formula, symmetry, system, experimental value, functional, calculated widest gap near the Fermi level [eV], calculated gap between filled and empty levels [eV]
barium zirconium hafnium oxide Ba3ZrHf2O9, P4/mmm, -, -, B3LYP, 5.250, 5.250
Al2B4PN5, C222, "neutral O interstitial, 24-atom cell", -, r²SCAN, 2.603, 2.603
Ga5P2As3, R3m, -, "GaAs0.6P0.4 (alloy, F-43m): band gap 1.91 eV (300 K)", PBE0+D4, 2.455, 2.455
HfZr3O8, I-42m, "neutral H interstitial, 24-atom cell", -, r²SCAN, 4.353, 0.000